{"compound": "tetragonal NbCo₂Al", "space_group": "P4/mmm", "method": "MACE-MPA-0 (machine-learned potential)", "shear modulus (VRH average) [GPa]": 87.22, "aggregate Young's modulus Y (VRH) [GPa]": 228.7, "elastic stiffness coefficient c11 [GPa]": 299.1, "elastic stiffness coefficient c12 [GPa]": 116.7, "elastic stiffness coefficient c13 [GPa]": 164.3, "elastic stiffness coefficient c33 [GPa]": 350.1}
{"compound": "tetragonal ScGa₂AlN₄", "space_group": "P-42m", "method": "PET-OMat-S (machine-learned potential)", "shear modulus (VRH average) [GPa]": 76.23, "aggregate Young's modulus Y (VRH) [GPa]": 197.3, "elastic stiffness coefficient c11 [GPa]": 228.1, "elastic stiffness coefficient c12 [GPa]": 128.6, "elastic stiffness coefficient c13 [GPa]": 125.2, "elastic stiffness coefficient c33 [GPa]": 224.0}
{"compound": "wurtzite BeTe", "method": "PET-OMAD-S (machine-learned potential)", "shear modulus (VRH average) [GPa]": 40.43, "aggregate Young's modulus Y (VRH) [GPa]": 98.77, "elastic stiffness coefficient c11 [GPa]": 117.5, "elastic stiffness coefficient c12 [GPa]": 36.41, "elastic stiffness coefficient c13 [GPa]": 21.99, "elastic stiffness coefficient c33 [GPa]": 136.3}
{"compound": "cubic BaCl₂", "method": "PET-OMAD-S (machine-learned potential)", "shear modulus (VRH average) [GPa]": 8.75, "aggregate Young's modulus Y (VRH) [GPa]": 24.04, "elastic stiffness coefficient c11 [GPa]": 48.67, "elastic stiffness coefficient c12 [GPa]": 23.30, "elastic stiffness coefficient c44 [GPa]": 6.79, "Poisson's ratio (Hill)": 0.374}
{"compound": "cubic Sr₄SeO₃", "space_group": "Pm-3m", "method": "PET-OMAD-S (machine-learned potential)", "shear modulus (VRH average) [GPa]": 44.79, "aggregate Young's modulus Y (VRH) [GPa]": 109.1, "frequency of the highest optical mode at Γ in the computed cell [cm⁻¹]": 286.1, "Poisson's ratio (Hill)": 0.218, "polycrystalline longitudinal sound velocity [km s⁻¹]": 5.101, "aggregate shear-wave velocity VS [km s⁻¹]": 3.065}
{"compound": "ZnO", "method": "GGA-PBEsol", "shear modulus (VRH average) [GPa]": 40.71, "aggregate Young's modulus Y (VRH) [GPa]": 111.7, "elastic stiffness coefficient c11 [GPa]": 204.7, "elastic stiffness coefficient c12 [GPa]": 124.4, "elastic stiffness coefficient c13 [GPa]": 110.0, "lab value": "shear modulus = 44 GPa (wurtzite, ceramic), Young's modulus = 123.5 GPa (ceramic, pore-free), C11 = 207 GPa (wurtzite, 298 K), C12 = 121.1 GPa (zincite, single crystal, 298 K), C13 = 105.1 GPa (single crystal)"}
{"compound": "tetragonal ordered Ge₀.₇₅Si₀.₂₅", "space_group": "P-4m2", "system": "+3% strain applied along the [001] axis", "method": "GGA-PBEsol", "shear modulus (VRH average) [GPa]": 52.22, "aggregate Young's modulus Y (VRH) [GPa]": 125.4, "elastic stiffness coefficient c11 [GPa]": 152.7, "elastic stiffness coefficient c12 [GPa]": 17.30, "elastic stiffness coefficient c13 [GPa]": 40.13, "elastic stiffness coefficient c33 [GPa]": 128.0}
{"compound": "TiMoN2", "space_group": "P63/mmc", "method": "PET-OMat-S (machine-learned potential)", "shear modulus (VRH average) [GPa]": 204.2, "aggregate Young's modulus Y (VRH) [GPa]": 500.6, "elastic stiffness coefficient c11 [GPa]": 519.8, "elastic stiffness coefficient c12 [GPa]": 154.6, "elastic stiffness coefficient c13 [GPa]": 177.3, "elastic stiffness coefficient c33 [GPa]": 716.5}
{"compound": "wurtzite ZnS", "space_group": "P63mc", "system": "started as wurtzite", "method": "PET-OMAD-S (machine-learned potential)", "shear modulus (VRH average) [GPa]": 35.04, "aggregate Young's modulus Y (VRH) [GPa]": 91.02, "E − EZB [meV per atom]": 2.23, "Poisson's ratio (Hill)": 0.299, "polycrystalline longitudinal sound velocity [km s⁻¹]": 5.387, "aggregate shear-wave velocity VS [km s⁻¹]": 2.886, "lab value": "shear modulus = 33.3 GPa (single crystal), Young's modulus = 87.3 GPa (single crystal), Poisson's ratio = 0.31 (single crystal); ZnS (F-43m): longitudinal speed of sound = 5.4 km/s (from the elastic moduli and density); ZnS (sphalerite, F-43m): transverse speed of sound = 2.56 km/s"}
{"compound": "tetragonal CdTl₂Te₄", "space_group": "I-4", "method": "GGA-PBEsol", "shear modulus (VRH average) [GPa]": 12.57, "aggregate Young's modulus Y (VRH) [GPa]": 32.19, "elastic stiffness coefficient c11 [GPa]": 33.10, "elastic stiffness coefficient c12 [GPa]": 18.37, "elastic stiffness coefficient c13 [GPa]": 19.89, "elastic stiffness coefficient c33 [GPa]": 37.89}
{"compound": "rock-salt LiBr", "space_group": "Fm-3m", "system": "P = 15 GPa", "method": "GGA-PBE", "shear modulus (VRH average) [GPa]": 43.02, "aggregate Young's modulus Y (VRH) [GPa]": 109.9, "elastic stiffness coefficient c11 [GPa]": 161.0, "elastic stiffness coefficient c12 [GPa]": 43.10, "elastic stiffness coefficient c44 [GPa]": 34.76, "lab value": "LiBr (Fm-3m) at ambient pressure: C11 = 39.4 GPa (single crystal, 298 K), C12 = 18.7 GPa (300 K), C44 = 19.1 GPa (single crystal, 298 K); LiBr (NaCl structure, Fm-3m) at ambient pressure: Young's modulus = 37.67 GPa (polycrystal, 298 K, Voigt-Reuss-Hill average of single-crystal constants, from single-crystal elastic constants); LiBr (rock salt, Fm-3m) at ambient pressure: shear modulus = 14.7 GPa (300 K, Hill average of single-crystal elastic constants, ultrasonic pulse)"}
{"compound": "TiCuAl", "space_group": "F-43m", "method": "DFT-LDA", "shear modulus (VRH average) [GPa]": 65.02, "aggregate Young's modulus Y (VRH) [GPa]": 166.6, "elastic stiffness coefficient c11 [GPa]": 210.7, "elastic stiffness coefficient c12 [GPa]": 84.68, "elastic stiffness coefficient c44 [GPa]": 66.40, "Poisson's ratio (Hill)": 0.281}
{"compound": "antifluorite Mg₂Ge", "space_group": "Fm-3m", "method": "GGA-PBEsol", "shear modulus (VRH average) [GPa]": 43.65, "aggregate Young's modulus Y (VRH) [GPa]": 102.9, "elastic stiffness coefficient c11 [GPa]": 113.7, "elastic stiffness coefficient c12 [GPa]": 23.22, "elastic stiffness coefficient c44 [GPa]": 42.64, "frequency of the highest optical mode at Γ in the computed cell [cm⁻¹]": 327.5, "lab value": "shear modulus = 46.8 GPa (Voigt average from measured stiffnesses), C11 = 117.9 GPa, C12 = 23 GPa, C44 = 47 GPa (single crystal, 298 K, adiabatic)"}
{"compound": "tetragonal K₃NaMg₄Sb₄", "space_group": "I4mm", "method": "GGA-PBEsol", "shear modulus (VRH average) [GPa]": 14.59, "aggregate Young's modulus Y (VRH) [GPa]": 36.54, "frequency of the highest optical mode at Γ in the computed cell [cm⁻¹]": 275.5, "NaMgSb–KMgSb mixing energy (P4/nmm endmembers as reference) [meV per atom]": 7.185, "Poisson's ratio (Hill)": 0.252, "polycrystalline longitudinal sound velocity [km s⁻¹]": 3.653}
{"compound": "tetragonal TiTaCN", "space_group": "P4/mmm", "method": "MACE-MPA-0 (machine-learned potential)", "shear modulus (VRH average) [GPa]": 177.5, "aggregate Young's modulus Y (VRH) [GPa]": 446.9, "elastic stiffness coefficient c11 [GPa]": 566.8, "elastic stiffness coefficient c12 [GPa]": 250.1, "elastic stiffness coefficient c13 [GPa]": 131.6, "elastic stiffness coefficient c33 [GPa]": 622.2}
{"compound": "cubic Li₂IrGa", "space_group": "F-43m", "method": "PET-OMAD-S (machine-learned potential)", "shear modulus (VRH average) [GPa]": 39.34, "aggregate Young's modulus Y (VRH) [GPa]": 104.5, "elastic stiffness coefficient c11 [GPa]": 123.4, "elastic stiffness coefficient c12 [GPa]": 90.55, "elastic stiffness coefficient c44 [GPa]": 69.61, "Poisson's ratio (Hill)": 0.328}